First-principles data

Task: estimate the vdW-DF2 result for tetragonal YMn2Co2 [I4/mmm] (+1% biaxial strain in the (110) plane) (remark: doubtful).
Answer: density of states within about 0.4 eV of the Fermi level 0.979 states/eV per atom and largest spin moment on one atom 2.897 μB

Task: estimate the rMS-RPBEl result for rhombohedral AlGa4NAs4 [R3m] (remark: doubtful: it includes the strain energy of another functional's geometry).
Answer: energy of formation -0.23 eV per atom

Task: estimate the MS2 result for orthorhombic IrCu2Al4 [Cmmm].
Answer: theoretical band gap 0.00 eV

Measurements on CeCu2Si2 (I4/mmm) at ambient pressure find a volume of 16.59 Å³/atom (198 K, diffraction).
Task: estimate the r2SCAN result for CeCu2Si2 [I4/mmm] (at 8 GPa).
Answer: volume 15.2 Å³ per atom

Task: estimate the rVV10 result for C6H8N2O2 [P21/c] (+2% biaxial strain in the (010) plane).
Answer: energy relative to the unstrained cell 0.757 meV/atom and mean in-plane stress, positive in tension 0.685 GPa

Task: estimate the PBEsol+DMFT result for tetragonal ordered TaMo0.75W0.25 [P4/mmm] (on the lattice of Ta4Nb3W).
Answer: largest lasting moment of a d shell in the paramagnet 0.101 μB, largest instantaneous moment of a d shell 1.744 μB and mass enhancement of the quasiparticles 1.056

Task: estimate the RS-DDH result for rhombohedral Ag2TiCl6 [R-3].
Answer: theoretical smallest direct gap 3.010 eV

Q: What does HSE12s give for orthorhombic YbNiIn2 [Cmcm] (-3% uniaxial strain along [010], other dimensions held)?
A: The density of states within about 0.2 eV of the Fermi level is 0.311 states/eV per atom.

Q: What does PET-OMat-S+D3(BJ) (machine-learned potential) give for monoclinic ordered BCl0.5Br2.5 [Pm]?
A: The energy of formation is -0.84 eV per atom.

Task: estimate the LDA result for cubic MgTiFe4 [F-43m] (+1% uniaxial strain along [111]).
Answer: energy relative to the unstrained cell 1.070 meV/atom and uniaxial stress, positive in tension 2.803 GPa

Q: What does rSCAN give for NaCl-type yttrium monoselenide?
A: The density of states within about 0.2 eV of the Fermi level is 0.491 states/eV per atom and the mean Fermi velocity is 8.572 10⁵ m/s.

Task: estimate the WC result for tetragonal Zr4VC4 [I4/m] (remark: doubtful: it includes the strain energy of another functional's geometry).
Answer: energy of formation -0.75 eV per atom

In experiments on ZrSi (Cmcm), a = 3.764, b = 9.917, c = 3.748 Å (diffraction, on the paper's own axes). In experiments on ZrSi (orthorhombic), the density is 5.66 g/cm³.
Task: estimate the r2SCAN result for β-ZrSi [Cmcm].
Answer: lattice constant a 3.774 Å, lattice constant b 9.945 Å, lattice constant c 3.756 Å, density 5.622 g/cm³, mean distance to the nearest neighbour 2.591 Å and shortest distance from Si to its first shell of neighbours 2.438 Å

Task: estimate the PBEsol result for monoclinic CuHg2AlSe4 [Cm] (+2% uniaxial strain along [001]).
Answer: energy relative to the unstrained cell 1.355 meV/atom and uniaxial stress, positive in tension 0.896 GPa

Task: estimate the PBEsol result for orthorhombic HfIrNi [Cmcm].
Answer: density of states within about 0.2 eV of the Fermi level 0.703 states/eV per atom, shear modulus (Hill average) 73.46 GPa, Young's modulus (Hill average) 198.3 GPa, Poisson's ratio (Hill average) 0.350, longitudinal speed of sound in a polycrystal 4.537 km/s and transverse speed of sound in a polycrystal 2.179 km/s

Task: estimate the MACE-MPA-0 (machine-learned potential) result for SrPbGe2O6 [Fm-3m].
Answer: volume 11.8 Å³ per atom

Task: estimate the PBEsol result for monoclinic Sc3SiSe2 [C2/m] (Immm order).
Answer: volume 19.8 Å³ per atom

Task: estimate the GFN1-xTB (tight binding) result for orthorhombic Al7GaP2As6 [Pmm2].
Answer: lowest optical phonon at the zone centre (negative if imaginary) 47.52 cm⁻¹

Task: estimate the r2SCAN result for Pd4In3 [R-3] (+0.75% uniaxial strain along [1-100]).
Answer: volume 17.2 Å³ per atom

Q: What does PBEsol give for orthorhombic germanium diselenide [Fdd2] (-2.4% biaxial strain in the (100) plane)?
A: The volume is 27.8 Å³ per atom.

Q: What does PBEsol give for hexagonal diamond silicon [P6_3/mmc] (-3.6% biaxial strain in the (11-20) plane, other dimensions held)?
A: The energy relative to the unstrained cell is 40.70 meV/atom and the mean in-plane stress, positive in tension is -9.630 GPa.

Task: estimate the MACE-MPA-0 (machine-learned potential) result for rhombohedral Cu6Pb [R-3m].
Answer: elastic constant C11 137.1 GPa, elastic constant C12 76.94 GPa, elastic constant C13 45.65 GPa, elastic constant C33 52.70 GPa and elastic constant C44 14.14 GPa

Task: estimate the r2SCAN result for Ti3VN2 [Imma].
Answer: volume 11.9 Å³ per atom

Task: estimate the HSE06 result for rhombohedral Li2AgAsI6 [R-3] (at 4 GPa).
Answer: theoretical smallest direct gap 2.726 eV and hole mass (harmonic mean over directions) 0.499 m_e